Computed values

When Al1 As1 (+0.75% uniaxial strain along [111]) is calculated with GW (G0W0@PBE), the calculated energy band gap is 2.00 eV. Measurements on unstrained Al1 As1 (F-43m) find a band gap of 2.17 eV (298 K).
We ran PBEsol on Bi1 Mn2 Sb1 Yb1 (P3m1) (+0.8% uniaxial strain along [0001]) (remark: 4f levels left out) and found that its calculated energy band gap is 0.00 eV.
When Ni1 V1 Zn1 (Imm2) is calculated with PBE, the calculated energy band gap is 0.00 eV.
We ran HSE06@PBE on a sheet of Bi4Te3Se3 (+2.25% biaxial strain in its plane) and found that its calculated energy band gap is 1.12 eV.
We ran PBE+D3(BJ) on Bi2 Hg1 O6 Ti1 (P4mm) and found that its calculated energy band gap is 1.89 eV.
When C1 Si1 (Amm2) (+2% biaxial strain in the (001) plane) is calculated with LDA, the calculated energy band gap is 0.29 eV. In experiments on unstrained C1 Si1 (4H, P63mc), the band gap is 3.2 eV (298 K).
When SiGe (P3m1) is calculated with HSE06, the calculated energy band gap is 1.05 eV. Experimentally, Si0.5Ge0.5 (alloy, amorphous) has an optical gap of 1.45 eV (film, hydrogenated a-Si,Ge:H, about 50 at.% Ge, glow discharge, Tauc plot).
We ran HSE06 on ordered Ge0.25Si0.75O2 (Immm) (+1.5% shear strain between [010] and [001]) and found that its calculated energy band gap is 5.43 eV.
When Cr3 O12 W1 (Pm) (+3% biaxial strain in the (001) plane) is calculated with PBE0, the calculated energy band gap is 2.89 eV.
When ordered Ga0.5Al0.5As (P-4m2) is calculated with GW (G0W0@PBE), the calculated energy band gap is 1.77 eV.
We ran HSEsol on In1 N3 Sc2 (P-3m1) and found that its calculated energy band gap is 1.46 eV.
We ran PBEsol on monoclinic ZrO2 (P21/c) and found that its calculated energy band gap is 3.57 eV. Experimentally, it has a band gap of 5.3 eV.